Computed values

HgMgZn₂SeTe₃ (Pm) by DFT (r2SCAN) → hole mass (harmonic mean over directions) 0.231 m_e, highest zone-centre vibration of the computed cell 281.9 cm⁻¹, energy of mixing from HgZn3SeTe3 and HgMg3SeTe3 in the Amm2 structure 17.05 meV/atom
B-V2O5 (C2/c), +1.5% shear strain between [001] and [010] by PET-MAD-S 1.6+D3(BJ) (machine-learned potential) → energy relative to the unstrained cell 0.396 meV/atom, shear stress 0.762 GPa
discandium carbide (Sc₂C) (P-3m1), +1% biaxial strain in the (0001) plane by DFT (r2SCAN) → volume 18.4 Å³/atom
rutile germanium dioxide (P4₂/mnm), -1% uniaxial strain along [110] by DFT (PBEsol) → lowest optical phonon at the zone centre (negative if imaginary) 149.7 cm⁻¹, mean electronic relative permittivity 4.387, long-wavelength refractive index (mean over directions) 2.095; vs experimental value: unstrained GeO2 (P42/mnm): electronic permittivity = 4.1 (in the basal plane); unstrained GeO2 (tetragonal, rutile, P42/mnm): refractive index = 2.05
Ti₂TaMo₃ (Cmmm) by hybrid DFT (HSE06) → energy of formation -0.02 eV/atom
B2 ruthenium monosilicide, +1.12% shear strain between [110] and [001] by PET-OMAD-S (machine-learned potential) → energy relative to the unstrained cell 0.443 meV/atom, shear stress 1.031 GPa
cesium lead iodide (CsPbI₃) (Cmcm) by LAK → calculated smallest direct gap 2.918 eV
CaLaIr (I4mm) by WC (remark: doubtful: it includes the strain energy of another functional's geometry) → energy of formation -0.36 eV/atom
HfSn₂O₆ (P-31m), +2.4% uniaxial strain along [0001] by DFT (r2SCAN) → static permittivity 16.5
W₂RuNi (Pmm2), +2% uniaxial strain along [001] by revTPSS → mean Fermi velocity 3.398 10⁵ m/s
tetragonal barium tungstate by evGW0@r2SCAN → calculated smallest direct gap 7.552 eV
Sc2AlN3 (I4/mmm), +1.5% uniaxial strain along [001] by vdW-DF-C09 → energy relative to the unstrained cell 2.519 meV/atom, uniaxial stress, positive in tension 4.846 GPa
Cu₁₀SnGe (C2/m) by DFT (r2SCAN) → mean distance from Ge to its 12 nearest neighbours 2.610 Å, mean distance from Sn to its 12 nearest neighbours 2.665 Å
Sr₃Ti₂SnO₉ (P-3m1), -2.4% uniaxial strain along [11-20] by rigid-ion Morse (force field) → energy relative to the unstrained cell 5.792 meV/atom, uniaxial stress, positive in tension -6.262 GPa
MgY2Rh2 (Immm), at 1.5 GPa by DFT (r2SCAN) → longest distance from Rh to its first shell of neighbours 3.202 Å, change in volume -1.490 %
SrNi₂Si (R-3m) by DFT (r2SCAN) → resistivity from phonons at 300 K (in the basal plane) 7.468 μΩ cm, resistivity from phonons at 300 K (along c) 114.1 μΩ cm, electron-phonon coupling constant λ 0.312, electrons' mean free path at 300 K 10.20 nm
CuYO2 (C2/m) by DFT (PBEsol) → shear modulus (Hill average) 35.07 GPa, Young's modulus (Hill average) 96.37 GPa, elastic constant C11 189.1 GPa, elastic constant C12 68.35 GPa, elastic constant C13 94.70 GPa, elastic constant C33 288.4 GPa
Hf₂MoVN₂ (Pm) by revTPSS → density of states within about 0.2 eV of the Fermi level 0.579 states/eV per atom
Rb₂La₂SSe₃ (P3m1) by SevenNet-0+D3(BJ) (machine-learned potential) → energy of formation -1.89 eV/atom
SrCu₂Ga (R-3m) by N12 → energy of formation -0.19 eV/atom
Mg₃Zn₃S₂Te₄ (P3m1) by DFT (PBEsol) → lowest optical phonon at the zone centre (negative if imaginary) 21.50 cm⁻¹
Ga₂AlBP₄ (R3m) by DFT (PBEsol) (remark: without LO-TO splitting) → top optical phonon 718 cm-1
Mg₄TaNbN₆ (Cm), at 10 GPa by DFT (r2SCAN) → volume 11.6 Å³/atom
GaAl₂InPAs₃ (Pm) by hybrid DFT (HSE06) → energy of mixing from GaAl3PAs3 and GaIn3PAs3 in the Pmm2 structure 6.351 meV/atom
Ti₄GeSi₇ (P4mm), on the lattice of W4GeSi7 by DFT (r2SCAN) → density of states within about 0.4 eV of the Fermi level 0.789 states/eV per atom
CsRbTeF₆ (P3), +1% biaxial strain in the (0001) plane, other dimensions held by hybrid DFT (HSE06) → calculated smallest direct gap 6.277 eV
Nb3TiCN2 (Imm2) by PBEsol+DMFT → largest lasting moment of a d shell in the paramagnet 0.108 μB, largest instantaneous moment of a d shell 1.674 μB, mass enhancement of the quasiparticles 1.113
GaAl₂P₃ (C222₁) by DFT (PBEsol) (remark: without LO-TO splitting) → top optical phonon 445 cm-1
Ta2WB6 (R-3m) by PET-OMat-S (machine-learned potential) → lowest optical phonon at the zone centre (negative if imaginary) 99.80 cm⁻¹
BaAu (P6₃/mmc) by DFT-LDA → energy of formation -0.61 eV/atom
W3Ir (Pm-3n) by DFT (PBEsol) → bulk modulus 340 GPa
Cs2Pb2I4ClBr (Amm2) by r2SCAN+SOC → mean electron mass 0.15 m_e